Computed values

Compound & Space group & Case & Theory & Remark & Result & experimental value \\
\hline
Nb2Te3S & - & sheet & SevenNet-0 (machine-learned potential) & - & ΔEf -0.7 eV atom⁻¹ & - \\
MgZn3O4 & P-43m, No. 215 & - & PET-OMat-S (machine-learned potential) & - & bulk modulus K 124 GPa & - \\
ScInGaN3 & P3m1 & - & PBEsol & - & Debye temperature (elastic) 584.5 K & - \\
Sb2STe2 & R3m, No. 160 & - & PET-OMAD-S+D3(BJ) (machine-learned potential) & without LO-TO splitting & highest phonon wavenumber at q = 0 (without LO–TO splitting) 213 1/cm & - \\
SnSSe & P2_1/m, No. 11 & two-dimensional structure, number of layers: 2 & r²SCAN & - & ionization potential (IP) 6.4 eV & - \\
Bi2Te3 & R-3m & sheet, 2 layers & optB86b-vdW & - & calculated VBM–CBM gap 0.5 eV & Bi2Te3 (rhombohedral tetradymite, R-3m): band gap 0.14 eV (film, 10 layers, 300 K, ARPES) \\
SnSi3Ge2N8 & Pm & - & PBEsol & - & electron effective mass m* 0.37 m_0 & - \\
ThSc3As4 & Pm-3m, No. 221 & neutral Sc vacancy, 32-atom cell, chemical potentials of the pure elements & LDA & doubtful: it includes the strain energy of another functional's geometry & E_form 4.2 eV & - \\